With DFT (r2SCAN), we obtain for TaCl4 (tantalum(IV) chloride) (space group C2/m) a cell volume per atom of 26.1 A^3/atom. Experimentally, it has a volume of 24.57 Å³/atom (diffraction).

With DFT (r2SCAN), we obtain for orthorhombic samarium orthoaluminate a stiffness matrix element C33 of 408 GPa, a stiffness matrix element C44 of 151 GPa and a stiffness matrix element C66 of 151 GPa.

Calculations on Sn2ZnK2Se6 (space group P4/ncc) with r2SCAN0 yield a unit-cell parameter a of 8.278 Å and a unit cell dimension c of 19.640 Å. In experiments on it, a = 8.151, c = 19.57 Å (293 K, diffraction).

With DFT-PBEsol, we obtain for LuSi (lutetium monosilicide) (space group Cmcm) a unit-cell parameter a of 4.096 Å, a b of 10.155 Å and a unit cell dimension c of 3.722 Å. As measured, LuSi (Cmcm) has a = 4.15, c = 3.75 Å (on the paper's own axes).

With vdW-DF3-opt2, we obtain for cubic rubidium tetrahydroborate (space group F-43m) an incompressibility of 16 GPa. Experiment gives RbBH4 (Fm-3m) a bulk modulus of 14.5 GPa.

With r2SCANh, we obtain for pyrite-type ruthenium disulphide (space group Pa-3) a unit-cell parameter a of 5.616 Å. When RuS2 (Pa-3) is measured, a = 5.6 Å (pyrite, 298 K, X-ray diffraction).

Calculations on GdK3F6 (space group P2_1/c) with revPBE+D3 yield a highest zone-centre mode frequency (LO/TO splitting included) of 439 1/cm.

With PBE0, we obtain for iseite (Mo3Mn2O8) (geometry: r2SCAN+U) a calculated minimum direct band gap of 3.40 eV.

With HSE06+D3, we obtain for zabuyelite (dilithium carbonate) (space group C2/c) a cell volume per atom of 9.3 A^3/atom. Experiment gives it a volume of 9.74 Å³/atom (diffraction).

With HSEsol, we obtain for C16 NiZr2 a ΔEf of -0.29 eV/atom. When NiZr2 (I4/mcm) is measured, the formation enthalpy is -93.5 kJ/mol (by direct synthesis calorimetry).

Calculations on C15 Ir2Lu with r2SCAN+rVV10, corrected for spin-orbit coupling yield a ΔEf of -0.88 eV/atom.

With DFT-PBE, we obtain for cristobalite-type boron orthophosphate (space group I-4) a cell volume per atom of 11.0 A^3/atom. In experiments on it, the volume is 10.38 Å³/atom (diffraction).

Calculations on rocksalt rubidium fluoride (space group Fm-3m) with revTPSS yield an orientation-averaged shear modulus G of 13.8 GPa, a tensile modulus (isotropic) of 34.7 GPa, a ν_iso of 0.259, a stiffness matrix element C11 of 49.5 GPa, a stiffness matrix element C12 of 11.4 GPa and a stiffness matrix element C13 of 11.4 GPa. Experiment gives it a shear modulus of 12.74 GPa (rock salt, single crystal, 300 K, Hill average from single-crystal constants, ultrasonic pulse), a Young's modulus of 33.35 GPa (NaCl structure, polycrystal, 298 K, Voigt-Reuss-Hill average of single-crystal constants, from single-crystal elastic constants), a Poisson's ratio of 0.299 (NaCl structure, polycrystal, 298 K, Voigt-Reuss-Hill average of single-crystal constants, from single-crystal elastic constants), a C11 of 57 GPa (rock salt, single crystal) and a C12 of 14 GPa (295 K).

With DFT (r2SCAN), we obtain for pyrochlore neodymium zirconium oxide a highest zone-centre mode frequency (LO/TO splitting included) of 752 1/cm.

Calculations on rocksalt magnesia with HSEsol yield an orientation-averaged shear modulus G of 139 GPa, a tensile modulus (isotropic) of 329 GPa, a ν_iso of 0.184, a stiffness matrix element C11 of 326 GPa, a stiffness matrix element C12 of 97.4 GPa and a stiffness matrix element C13 of 97.4 GPa. Measurements on it find a shear modulus of 130.8 GPa, a Young's modulus of 310 GPa (at room temperature, on a single crystal), a Poisson's ratio of 0.18 (298 K), a C11 of 286 GPa (single crystal, 298 K, adiabatic) and a C12 of 95.4 GPa (rocksalt, single crystal, Brillouin scattering).

With PET-OMATPES (a learned potential that was trained on r2SCAN), at its own relaxed structure and not DFT's, we obtain for CdO (space group Fm-3m) a ΔEf of -1.23 eV/atom. In experiments on CdO (Fm-3m), the formation enthalpy is -61.7 kcal/mol (monteponite, 298 K).